DFT results

- rhombohedral YAuS2 [R-3m]: DFT-PBEsol atomic volume 26.0 Å3/atom
- ZrS2 [P21/m]: AM05 calculated bandgap 0.82 eV [lab value: ZrS2 (1T octahedral layered, P-3m1): band gap = 1.68 eV]